compound	space group	lab value	functional	result
rock-salt KCl	Fm-3m	band gap = 8.5 eV (NaCl type)	r²SCAN+rVV10	calculated Eg (direct) 5.82 eV
Ca2SnI6	R-3	-	HSE	calculated Eg (direct) 3.81 eV
PbAl2I2Br6	C2/m	-	HSE	calculated Eg (direct) 3.98 eV
SiBr2	Pnma	-	HSE	calculated Eg (direct) 2.63 eV
BiPoBr	P-3m1	-	HSE	calculated Eg (direct) 1.15 eV
RbBeBr3	R3m	-	HSE	calculated Eg (direct) 5.60 eV
LiBa2AgH6	P4/mmm	-	HSE	calculated Eg (direct) 1.47 eV; ρ 4.88 g/cc; energy relative to the most stable decomposition products 32 meV/atom
ordered Ba0.5Sr0.5O	Pmmn	-	HSE	calculated Eg (direct) 3.63 eV; ρ 5.58 g/cc; energy relative to the most stable decomposition products 22 meV/atom
Cs2HgO	R3m	-	HSE	calculated Eg (direct) 0.63 eV
NbOCl2	C2	-	HSE	calculated Eg (direct) 1.88 eV
wurtzite MgTe	-	band gap = 3.49 eV (β, wurtzite, direct)	HSE	calculated Eg (direct) 3.37 eV
LiLaO2	P21/c	-	HSE	calculated Eg (direct) 5.47 eV
Rb4HgP2	R-3m	-	HSE	calculated Eg (direct) 1.61 eV
ZnHf(BO3)2	R-3	-	HSE	calculated Eg (direct) 6.66 eV
defect chalcopyrite HgIn2Te4	I-4	band gap = 0.86 eV	HSE	calculated Eg (direct) 1.29 eV
KInCl2F2	Cmcm	-	HSE	calculated Eg (direct) 4.94 eV
HfTi2O3N2	Cmcm	-	HSE	calculated Eg (direct) 3.26 eV
CsTlO2	R-3m	-	B3LYP	calculated Eg (direct) 2.44 eV; ρ 8.08 g/cc
LiCo2AuO4	P-3m1	-	r²SCAN+U	calculated Eg (direct) 1.81 eV
Li5TiP3	Imm2	-	HSE	calculated Eg (direct) 2.35 eV
CdBr2	P63mc	CdBr2 (R-3m): band gap = 4.5 eV	HSE	calculated Eg (direct) 4.06 eV
LiNbO3-type ZnSnO3	R3c	band gap = 3.4 eV	HSE	calculated Eg (direct) 3.20 eV; calculated band gap with SOC 3.19 eV; ρ 6.87 g/cc; energy relative to the most stable decomposition products 42 meV/atom
ZrSe2S	P21/m	-	HSE06+D3	calculated Eg (direct) 1.17 eV; ρ 5.30 g/cc
In2TeSe2	R3m	-	HSE	calculated Eg (direct) 1.63 eV
Al4P2S3	Cmc21	-	HSE	calculated Eg (direct) 3.27 eV; ρ 2.25 g/cc; energy relative to the most stable decomposition products 16 meV/atom
CaIrO3-type Al2O3	Cmcm	Al2O3 (α, R-3c): band gap = 8.7 eV (single crystal)	HSE	calculated Eg (direct) 6.55 eV
ZrNbTe2I2	Imm2	-	r²SCAN+rVV10	calculated Eg (direct) 0.69 eV
alpha-PbF2	Pnma	PbF2 (CaF2 type, Fm-3m): band gap = 5.0 eV (approximate)	HSE	calculated Eg (direct) 5.83 eV
spinel CdGa2O4	-	band gap = 3.5 eV (powder, diffuse reflectance)	HSE	calculated Eg (direct) 3.50 eV
Hg3In2Se6	P31m	-	HSE	calculated Eg (direct) 0.84 eV
MgBe2As2	P-3m1	-	HSE	calculated Eg (direct) 3.15 eV
TlNbOF4	P21/c	-	HSE	calculated Eg (direct) 5.05 eV; calculated band gap with SOC 4.94 eV